[PBEsol+D3] cubic Cd4TeSe3 (P-43m, no. 215), on the lattice of Hg4TeSe3: shear modulus (VRH average) = 11.95 GPa, Young's modulus (Voigt–Reuss–Hill average) = 33.20 GPa, elastic stiffness c11 = 60.40 GPa, elastic stiffness c12 = 45.08 GPa, elastic stiffness c44 = 16.08 GPa
[LDA] Ta3CrSe8, sheet: workfunction = 5.01 eV
[HSE06] orthorhombic ZnMnTe2 (Pmmm, no. 47), +2.25% biaxial strain in the (010) plane: net magnetic moment μ = 0.00 μ_B/atom
[PET-MAD-S 1.6 (machine-learned potential)] orthorhombic CsO (cesium peroxide) (Immm, no. 71) (remark: without LO-TO splitting): ω_max(Γ) = 831 1/cm; vs measured: highest zone-centre phonon 742.5 cm⁻¹ (powder, Raman)
[r2SCAN] orthorhombic Pb3HfNb2O9 (Cmmm, no. 65), -2.4% biaxial strain in the (001) plane: lattice parameter along the a axis = 5.648 Å, unit-cell parameter b = 16.85 Å, lattice parameter c = 4.144 Å, mass per unit volume = 9.518 g/cm^3, mean nearest-neighbour distance = 2.161 Å, smallest first-neighbour distance of hafnium = 2.019 Å
[PBE+D3(BJ)] tetradymite-type Sb2SeTe2, +0.75% uniaxial strain along [11-20]: lowest ω_opt(Γ) (< 0 if imaginary) = 48.95 1/cm
[PW91] Sn2TeSSe2, two-dimensional structure, -0.75% biaxial strain in its plane (remark: doubtful): workfunction = 5.05 eV
[r2SCAN] Ba3Ti2SnO9 (Cmmm), at 10 GPa: V/N = 12.6 A^3/atom
[rigid-ion Morse (force field)] Ba2SrZr3O9 (P-3m1): bulk modulus = 181 GPa
[PBE] Mg2GeZnO4 (Amm2), on the lattice of Mg2CdZnO4: calculated VBM–CBM gap = 1.30 eV
[PBEsol] orthorhombic CaMgMn2Bi4 (Pmm2, no. 25), at 4 GPa (remark: doubtful): density of electronic states g(E) within roughly 0.2 eV on either side of the Fermi level = 0.515 states/eV per atom
[HSE06@PBE] cubic ZrO2 (zirconia) (Pa-3, no. 205), at 8 GPa: calculated VBM–CBM gap = 5.33 eV; vs measured: ZrO2 (P21/c) at ambient pressure: band gap 5.5 eV